crystal  symmetry  case  theory  remark  result  lab value
PdTe5  P2/m  -  r2SCAN meta-GGA  -  mean distance from Te to its nearest neighbour 2.802 Å  -
AlB2P2As  I-4m2  -1.5% biaxial strain in the (100) plane  r2SCAN+D4  -  energy relative to the unstrained cell 6.986 meV/atom; mean in-plane stress, positive in tension -5.012 GPa  -
MoPd3  P63/mmc  -  HSE06 hybrid DFT  -  calculated band gap 0.00 eV  -
Na2AlGaS4  I-4  -  DFT-LDA  -  static permittivity 8.1  -
MgZnSe2  I-42d  -  GW (G₀W₀@r2SCAN)  -  calculated band gap 3.51 eV  -
VMoN2  Pnnm  -  DFT (PBEsol)  -  density 7.947 g/cm³; mean distance to the nearest neighbour 2.088 Å; lattice constant a 4.811 Å; lattice constant b 5.463 Å; lattice constant c 2.781 Å; mean distance from the V site to its 6 nearest neighbours 2.101 Å  -
copper(II) metavanadate  P-1  -  DFT (PBEsol)  -  largest spin moment on one atom 0.562 μB  ordered moment 0.72 μB (triclinic, for Cu, 0 K, powder neutron diffraction with NMR extrapolation)
CuIn4AlSe8  P-42m  -  PBEsol+D3(BJ)  doubtful: the gap is so narrow that the bands may be inverted  mean electron mass 0.09 m_e  -
Ca2HgZn3O6  P3m1  -  DFT-LDA  -  volume 13.9 Å³/atom  -
Sr2La2O2S3  C2/m  -  HSE06 hybrid DFT  -  calculated smallest direct gap 3.364 eV  -
SnSi7  Cm  -  optB86b-vdW  -  calculated band gap 0.30 eV  -
silicon(IV) selenide  Ibam  at 4 GPa  r2SCAN+D3(BJ)  -  calculated smallest direct gap 2.059 eV  -
WC-type vanadium(III) nitride  -  -  rev-vdW-DF2  -  energy of formation -1.44 eV/atom  VN (Fm-3m): formation enthalpy -217 kJ/mol, or -1.12 eV/atom (298 K)
CdSrICl3  R3m  -  optB88-vdW  -  volume 30.9 Å³/atom  -
Ta3TiRh4  I4/mmm  -  PET-OMat-S (machine-learned potential)  -  bulk modulus 218 GPa  -
CsGeSb  P3m1  -  r2SCAN meta-GGA  -  volume 36.3 Å³/atom  -
MnAg2  P4/nmm  -  r2SCAN meta-GGA  not the ground state; doubtful  spin polarisation near the Fermi level -48.28 %  -
Cu3MoAs2  P-4m2  -  PET-OMat-S (machine-learned potential)  -  bulk modulus 125 GPa  -
NaCaP  F-43m  -  DFT (PBEsol)  -  volume 25.2 Å³/atom  -
Ca3BSbO3  P63/mmc  -  DFT (PBEsol)  without LO-TO splitting  top optical phonon 1263 cm-1  -
InBiTa2O8  P-1  +1.6% biaxial strain in the (001) plane, other dimensions held  DFT (PBEsol)  without LO-TO splitting  top optical phonon 848 cm-1  -
Cs2SrMnI2Br4  I4/mmm  -  HSE06 hybrid DFT  -  net moment 0.50 μB/atom  -
Pb3HgSnS5  R3m  -  LC-ωPBE  -  calculated band gap 4.48 eV  -
Cd2ZnSeTe2  I-4m2  +3.6% shear strain between [001] and [100]  rev-vdW-DF2  without LO-TO splitting  top optical phonon 171 cm-1  -
w-boron nitride  -  +1% biaxial strain in the (11-20) plane, other dimensions held  revM11  -  calculated band gap 11.93 eV  unstrained BN (hexagonal, P63/mmc): band gap 5.97 eV (bulk)
BaCdIn3  I-4m2  -2% uniaxial strain along [100]  PET-MAD-S 1.6 (machine-learned potential)  -  energy relative to the unstrained cell 2.129 meV/atom; uniaxial stress, positive in tension -1.146 GPa  -
Zr2VB4  Immm  -  r2SCAN meta-GGA  -  volume 11.0 Å³/atom  -
Pd7Cu  Fm-3m  -  LAK  -  calculated band gap 0.00 eV  -
AgSb3  P4/mmm  -  HSEsol+SOC  -  calculated band gap 0.00 eV  -
Y2CN2O2  P-3m1  +3% biaxial strain in the (0001) plane  HSE06 hybrid DFT  -  calculated smallest direct gap 4.935 eV  -
TiNbVW  F-43m  +0.75% biaxial strain in the (001) plane  PET-OMAD-S (machine-learned potential)  -  lowest optical phonon at the zone centre (negative if imaginary) 146.6 cm⁻¹  -
AlPd2Cu  Fm-3m  -  r2SCAN meta-GGA  -  density 9.274 g/cm³; mean distance to the nearest neighbour 2.603 Å; lattice constant a 6.012 Å; mean distance from the Al site to its 8 nearest neighbours 2.603 Å  -